DFT results

RbClF in I4/mmm
functional: G0W0@r2SCAN
calculated band gap by G0W0: 6.47 eV

Ba2WO5 in Pnma, atoms: as cut
functional: G0W0@r2SCAN
calculated band gap by G0W0: 4.70 eV
expt.: band gap = 3.9 eV (powder, UV-vis diffuse reflectance)

BaPbSi2O6 in Cmcm
functional: G0W0@r2SCAN
calculated band gap by G0W0: 6.35 eV

pseudowollastonite-type SrSiO3
functional: G0W0@r2SCAN
calculated band gap by G0W0: 7.85 eV

InAlN2 in P3m1
functional: G0W0@r2SCAN
calculated band gap by G0W0: 2.35 eV
expt.: Al0.5In0.5N (alloy, wurtzite, P63mc): optical gap = 2.56 eV (film, sputtered on sapphire, degenerate n-type 10^20-10^21 cm-3, Burstein-Moss shifted)

Na2UTe2O10 in C2/m
functional: G0W0@r2SCAN
calculated band gap by G0W0: 4.50 eV

KNbOI4 in C2
functional: G0W0@r2SCAN
calculated band gap by G0W0: 1.87 eV

K2Pb2O3 in I2_13
functional: G0W0@r2SCAN
calculated band gap by G0W0: 2.91 eV

Bi4As2S3 in P-3m1, against: CdTe
functional: G0W0@r2SCAN
calculated band gap by G0W0: 0.88 eV

Ba3Zr2O7 in I4/mmm, atoms: as cut
functional: G0W0@r2SCAN
calculated band gap by G0W0: 5.22 eV

Li4Hf3S8 in R-3m
functional: G0W0@r2SCAN
calculated band gap by G0W0: 1.95 eV

pyrochlore Tb2Ti2O7
functional: G0W0@r2SCAN
remark: 4f levels left out
calculated band gap by G0W0: 4.82 eV